{"compound": "rutile IrO2", "system": "(001) slab, 4.8 Å slab", "method": "SevenNet-0 (machine-learned potential)", "surface energy [J/m2]": 1.8}
{"compound": "TiHfSrBaO6", "space_group": "Pmmm", "method": "DFT-r2SCAN", "computed band gap [eV]": 2.8}
{"compound": "Th3B2C3", "space_group": "P2/m", "system": "(110) slab, 5.2 Å slab", "method": "DFT-r2SCAN", "computed band gap [eV]": 0.0}
{"compound": "BiSb3Te6", "space_group": "Cm", "system": "neutral Sb vacancy (site 1 of 3), 30-atom cell, from the pure elements", "method": "PBE+D3(BJ)", "formation energy [eV]": 1.7}
{"compound": "Bi3Zr5As", "space_group": "P6_3/mcm", "system": "neutral Va_{Zr} (8-fold site), 36-site supercell", "method": "DFT (LDA)", "density of states within about 0.4 eV of the Fermi level [states/eV per atom]": 0.598}
{"compound": "Zr3Hf2N5", "space_group": "Immm", "system": "(010) slab, 9.1 Å slab", "method": "DFT-PBE", "work function [eV]": 2.1}
{"compound": "Ga3InO6", "space_group": "Cm", "system": "neutral Va_{O} (site 2 of 6), 30-atom simulation cell, with respect to the elemental phases", "method": "DFT-r2SCAN", "remark": "doubtful: it includes the strain energy of another functional's geometry", "formation energy [eV]": 4.7}
{"compound": "GaAl2P3", "space_group": "Imm2", "system": "Si substituting for P (next to 2 Al and 2 Ga), 1 in 15", "method": "PET-OMAD-S (machine-learned potential)", "substitution energy [eV]": 2.0}
{"compound": "WAs2", "space_group": "C2/m", "method": "DFT-PBE", "lattice constant a [Å]": 9.167, "lattice constant b [Å]": 3.350, "lattice constant c [Å]": 7.743, "experiment": "a = 9.079, b = 3.318, c = 7.692 Å (on the paper's own axes)"}
{"compound": "FeF2", "space_group": "P4_2/mnm", "system": "(001) slab, 4.2 Å slab", "method": "DFT-PBE", "remark": "not the ground state; doubtful: it includes the strain energy of another functional's geometry", "surface energy [J/m2]": 0.5}
{"compound": "ZnSiO3", "space_group": "R32", "system": "neutral Va_{Si}, 40-site supercell", "method": "DFT-PBEsol", "remark": "doubtful: the moment doesn't fit the electron count, so bands are partly filled on this k-mesh", "net spin moment of the cell [μB]": 1.847, "largest spin moment on one atom [μB]": 0.218}
{"compound": "InLi", "space_group": "Pm-3m", "system": "(110) slab, 18.9 Å slab", "method": "DFT-r2SCAN", "density of states within about 0.2 eV of the Fermi level [states/eV per atom]": 0.307}
{"compound": "alpha-cristobalite-like CO2", "space_group": "P41212", "system": "(100) surface, 6.1 Å film", "method": "DFT (LDA)", "ionization potential [eV]": 9.2}
{"compound": "Zr2TeSe3", "system": "freestanding sheet", "method": "RPBE", "remark": "doubtful: it includes the strain energy of another functional's geometry", "energy of mixing from ZrTe2 and ZrSe2 as such sheets [meV/atom]": 9.482}
{"compound": "AlGa2PAs2", "space_group": "Cm", "system": "(010) slab, 5.9 Å slab", "method": "SCAN", "ionization potential [eV]": 5.5}
{"compound": "Al5InN6", "space_group": "P31m", "system": "(10-10) surface, 14.4 Å film", "method": "DFT (LDA)", "ionization potential [eV]": 6.3}
{"compound": "Janus PtSSe", "space_group": "P3m1", "system": "freestanding sheet, 3L", "method": "DFT (LDA)", "remark": "doubtful", "ionization potential [eV]": 5.7}
{"compound": "WTaSi4", "space_group": "Cmmm", "system": "(010) slab, 12.0 Å slab", "method": "SevenNet-0 (machine-learned potential)", "surface energy [J/m2]": 1.2}
{"compound": "CsCl-type CsI", "space_group": "Pm-3m", "system": "(110) surface, 13.2 Å film", "method": "DFT-PBE", "surface energy [J/m2]": 0.1}
{"compound": "VTiC2", "space_group": "P4/mmm", "method": "DFT-PBE", "density of states within about 0.2 eV of the Fermi level [states/eV per atom]": 0.415, "mean Fermi velocity [10⁵ m/s]": 4.437}
{"compound": "CrMn2O6", "space_group": "Cmce", "system": "sheet, 2 layers", "method": "LDA+U", "magnetic moment [μB/atom]": 0.9}
{"compound": "CdCl2-type CoCl2", "method": "DFT-r2SCAN", "largest spin moment on one atom [μB]": 2.554, "experiment": "ordered moment 3.1 μB (rhombohedral, for Co, neutron diffraction)"}
{"compound": "MoWTe4", "system": "neutral Mo_{W} in a sheet, 36-atom simulation cell, biaxially strained in-plane by +0.8%", "method": "DFT-PBE", "computed widest gap near the Fermi level [eV]": 1.014, "computed gap between filled and empty levels [eV]": 1.014}
{"compound": "TiHf2S6", "space_group": "C2/m", "system": "freestanding sheet, number of layers: 1", "method": "DFT (LDA)", "computed smallest direct gap [eV]": 0.440}
{"compound": "AlCoFe2", "space_group": "P4/mmm", "method": "MACE-MPA-0 (machine-learned potential)", "remark": "doubtful: it relaxed to a cell whose proportions differ from the given one's by over 8%", "bulk modulus [GPa]": 149}
{"compound": "PtS", "space_group": "P4_2/mmc", "system": "(101) slab, 18.1 Å slab", "method": "rev-vdW-DF2", "ionization potential [eV]": 5.6}
{"compound": "2H-WS2", "system": "Sb_{S}, +2.4% (0001) epitaxial strain, dopant fraction 1/16", "method": "PBE+D3(BJ)", "substitution energy [eV]": 2.7}
{"compound": "Al6CuPt2", "space_group": "I4/mmm", "system": "(100) slab, 8.3 Å slab", "method": "DFT-PBE", "mean distance to the nearest neighbour [Å]": 2.506, "distance between the film's outermost nuclei [Å]": 6.295, "shortest distance between two atoms [Å]": 2.485}
{"compound": "NbTaY2O8", "space_group": "C2", "system": "neutral Va_{Nb}, 48-atom simulation cell, with respect to the elemental phases", "method": "DFT-r2SCAN", "formation energy [eV]": 17.3}
{"compound": "HfZrSe4", "space_group": "C2/m", "system": "sheet, 1 layer", "method": "optB88-vdW", "hole mass (harmonic mean over directions) [m_e]": 0.185}
{"compound": "ScInAl2N4", "space_group": "P3m1", "system": "neutral Sc vacancy, 32-atom cell", "method": "DFT-r2SCAN", "remark": "doubtful", "largest spin moment on one atom [μB]": 0.568}
{"compound": "Cu", "space_group": "Fm-3m", "system": "neutral N_{i}, 27-site supercell", "method": "AM05", "density of states within about 0.4 eV of the Fermi level [states/eV per atom]": 0.308}